We ran DFT-LDA on SnPbGe2Si8 (P1) and found that its calculated band gap is 0.15 eV. We ran r²SCAN on cubic mercury telluride (F-43m) (-3% biaxial strain in the (001) plane) and found that its calculated band gap is 0.00 eV. In experiments on unstrained HgTe (F-43m), the band gap is 0 eV (a semimetal, at an unstated temperature). When LaInCu2O4 (P-3m1) (on the lattice of LaYCu2O4) is calculated with evGW0@PBEsol, the calculated band gap is 1.40 eV. When MoPdGeSi (Pmn21) is calculated with HISS, the calculated band gap is 0.00 eV. We ran HSE on Pb3Sn2S2Se3 (R3m) and found that its calculated band gap is 0.35 eV. When Zn3WN4 (I-42m) (-3% biaxial strain in the (100) plane, other dimensions held) is calculated with r²SCAN, the calculated band gap is 2.48 eV. When unstrained Zn3WN4 (Pmn21) is measured, the band gap is 4.0 eV (powder, diffuse reflectance). We ran HSE on Cu3Al5 (P-6m2) and found that its calculated band gap is 0.00 eV. When AgCu (P4/nmm) (on the lattice of RhCu) is calculated with GGA-PBEsol, the calculated band gap is 0.00 eV. When ordered Cs2S0.5Se0.5 (R-3m) is calculated with HSE, the calculated band gap is 2.71 eV. When Ge2As2Te5 (P-3m1) is calculated with vdW-DF2, the calculated band gap is 0.47 eV. We ran HSE on ZnTi (P4/nmm) and found that its calculated band gap is 0.00 eV. We ran evGW0@r2SCAN on SrZrN2 (P4/nmm) (on the lattice of SrTiN2) and found that its calculated band gap is 2.13 eV. When Hf2TiSSe5 (P3m1) is calculated with rVV10, the calculated band gap is 0.00 eV. We ran HSE on Mg2ZnO3 (Immm) (+2.4% shear strain between [010] and [100]) and found that its calculated band gap is 4.72 eV. When Hf2SnS4TeSe (Cm) (+2.25% shear strain between [100] and [010]) is calculated with HSE06+D3(BJ) (remark: doubtful), the calculated band gap is 0.46 eV. When Y3Sc2Al2N7 (R-3m) is calculated with HSE, the calculated band gap is 1.09 eV. When tetragonal CHN (I4mm) (at 4.5 GPa) is calculated with DD-RSH-CAM, the calculated band gap is 9.93 eV. We ran HSE on Be2Zn3Se5 (R3m) and found that its calculated band gap is 2.98 eV. We ran revTPSS on KAlSiO4 (I-4) and found that its calculated band gap is 4.97 eV. When SrMgNiGa (R3m) is calculated with HSE12, the calculated band gap is 0.00 eV. We ran r2SCAN0 on In3Al2P3As2 (R3m) and found that its calculated band gap is 2.36 eV. When BaSrTe2 (P4/mmm) is calculated with PBEsol+D3(BJ), the calculated band gap is 1.57 eV. When Hf2SnSSe5 (Cm) (+3% uniaxial strain along [010]) is calculated with r2SCAN+D3(BJ), the calculated band gap is 0.21 eV. We ran DFT-LDA on Cs2MgCdBr6 (Fm-3m) and found that its calculated band gap is 1.11 eV. We ran DFT-LDA on Zr8LiPdAg2 (I4/mmm) (+1.5% shear strain between [100] and [001]) and found that its calculated band gap is 0.00 eV. When In2Ga2N3Sb (R3m) (at 16 GPa) is calculated with r2SCAN+SOC, the calculated band gap is 0.00 eV. When wurtzite beryllium oxide is calculated with AK13, the calculated band gap is 9.44 eV. In the lab, it shows a band gap of 10.6 eV. We ran GGA-PBEsol on In2GaAlN4 (P3m1) and found that its calculated band gap is 0.42 eV. We ran HSE on magnesium boron nitride (P4/mmm) and found that its calculated band gap is 1.36 eV. We ran PBEsol+D3 on Cd2HgS2Te (P3m1) and found that its calculated band gap is 0.00 eV. We ran GW (G0W0@r2SCAN) on Cd2Hg2ZnS5 (R3m) and found that its calculated band gap is 1.03 eV. When CaZn2GaAl (I-4m2) is calculated with GGA-PBEsol, the calculated band gap is 0.00 eV.